SevenNet-0 (machine-learned potential) run on PtAu2AgIn2 (R3m, no. 160), at p = 1.5 GPa finished: atomic volume = 21.7 Å^3/atom
HSE run on ScRhGe (P-62m, no. 189), -0.8% [11-20] uniaxial strain finished: density of electronic states g(E) within roughly 0.2 eV on either side of the Fermi level = 0.248 states/eV per atom, elastic strain energy = 0.724 meV atom⁻¹, uniaxial stress (+ tensile, − compressive) = -1.814 GPa
SCAN+rVV10 run on NiCu4In3 (P3m1) finished: calculated energy gap = 0.00 eV
HISS run on YCoGa5 (P4/mmm, no. 123) finished: density of electronic states g(E) within roughly 0.2 eV on either side of the Fermi level = 0.218 states/eV per atom
SevenNet-l3i5 (machine-learned potential) run on TaIr2 (Fd-3m, no. 227) finished: wavenumber of the lowest-lying optical phonon at the Brillouin zone centre (negative if imaginary) = -77.25 cm^-1
rVV10 run on Pd2Ni2SnGe (C2/m) (remark: doubtful: it includes the strain energy of another functional's geometry) finished: E_f = -0.27 eV atom⁻¹
HSE run on ZrNi2P2 (I4/mmm, no. 139) finished: density of electronic states g(E) within roughly 0.2 eV on either side of the Fermi level = 0.186 states/eV per atom
B1WC run on Be4FeSi (F-43m, no. 216) finished: calculated energy gap = 1.60 eV
HSE run on YReNi4 (F-43m, no. 216) finished: net spin moment = 0.75 μB/atom
r²SCAN run on Sc3RhGaAl2SnGe (Ima2, no. 46) finished: atomic volume = 18.3 Å^3/atom
DFT-LDA run on Ag3TlGa2Se6 (I-4, no. 82) finished: calculated energy gap = 0.00 eV
DD-RSH-CAM run on O2IF (Cc, no. 9) finished: calculated energy gap = 5.91 eV
HSE run on Ruddlesden-Popper distrontium titanate (I4/mmm, no. 139), +4.5% shear, axes [110] and [001] (remark: doubtful) finished: electron band mass = 0.61 m_e
N12 run on Y2Ir2Co (Immm, no. 71), at p = 5 GPa finished: atomic volume = 18.1 Å^3/atom
vdW-DF-C09 run on Ba3SSe2 (Immm, no. 71) (remark: doubtful: it includes the strain energy of another functional's geometry) finished: E_f = -2.33 eV atom⁻¹
GGA-PBEsol run on Lu5TiZn6 (Immm), on the lattice of Y5TiZn6 finished: net spin moment = 0.08 μB/atom
r²SCAN run on Ba3InO (Pm-3m, no. 221) finished: density of electronic states g(E) within roughly 0.2 eV on either side of the Fermi level = 0.938 states/eV per atom
BLYP run on HfZr3Co4Pt4In4 (P-43m, no. 215) finished: net spin moment = 0.33 μB/atom
r2SCANh run on 1T-HfSe2 (P-3m1) finished: calculated Eg (direct) = 2.311 eV [lab value: smallest direct gap = 2.02 eV (1T, reflectivity)]
PET-OMat-S (machine-learned potential) run on MnGe2SeTe2 (I4/mmm, no. 139) (remark: not the ground state) finished: E_f = -0.11 eV atom⁻¹
GGA-PBEsol run on Co3Al2B2 (Cmmm, no. 65) (remark: without LO-TO splitting) finished: highest Γ-point phonon frequency = 878 cm^-1
HSE run on Cs2TiClBr5 (I4mm, no. 107) finished: calculated Eg (direct) = 2.755 eV
MACE-MPA-0+D3(BJ) (machine-learned potential) run on Mg2NaAlSe4 (I-42m) (remark: doubtful: it relaxed to a cell whose proportions differ from the given one's by over 8%) finished: atomic volume = 24.9 Å^3/atom
r²SCAN run on Sb4Ta2O11 (P-1, no. 2) finished: directionally averaged hole effective mass (harmonic mean) = 2.411 m_e